Calculated properties

* sinoite (Si₂N₂O), (110) face, 18.8 Å film: PBE E_vac − E_VBM 6.94 eV
* WMoSeSTe₂, two-dimensional crystal: HSE06@PBE theoretical VBM–CBM gap 1.73 eV
* HfSnGe₂O₈ (I-4, tetragonal), Ga replacing Ge (site 1 of 2), 1 in 8: r²SCAN (remark: doubtful: it includes the strain energy of another functional's geometry) substitutional energy 1.57 eV
* CrBr3 (R-3), sheet, 1 layer: LAK E_vac − E_VBM 7.13 eV
* ZrHfO₄ (I-4m2, tetragonal), (100) face, 4.0 Å film: MACE-MPA-0 (machine-learned potential) surface energy 0.79 J/m²
* rock-salt TiC, (110) face, 6.1 Å film: vdW-DF (remark: doubtful: it includes the strain energy of another functional's geometry) surface energy 3.50 J/m² [measured: TiC (Fm-3m): mean surface energy = 1.19 J/m² (polycrystal)]
* AuAl (P2₁/m, monoclinic), (010) face, 5.2 Å film: PBE theoretical VBM–CBM gap 0.00 eV [measured: bulk AuAl (monoclinic B31, P21/m): band gap = 0 eV (metallic, no gap)]
* In2TeSe (P1), neutral Te-on-Se antisite (site 4 of 4), 32-atom cell, from the pure elements: PET-OMat-S (machine-learned potential) (remark: doubtful: it includes the strain energy of another functional's geometry) formation energy 0.43 eV
* Ga₂AlN₃ (I-4m2, tetragonal): PBEsol static dielectric constant 9.8
* TiSnGe₄O₁₂ (C2, monoclinic): SevenNet-l3i5 (machine-learned potential) bulk modulus K 80 GPa
* WGeSi (I4mm, tetragonal), Al replacing Si, 1 in 9: r²SCAN+SOC (remark: doubtful: it includes the strain energy of another functional's geometry) substitutional energy -0.24 eV
* wurtzite CdTe, (10-10) face, 16.2 Å film: PBE+D3 theoretical Eg^dir 1.114 eV [measured: CdTe (P63mc): band gap = 1.47 eV (film, UV-Vis absorption)]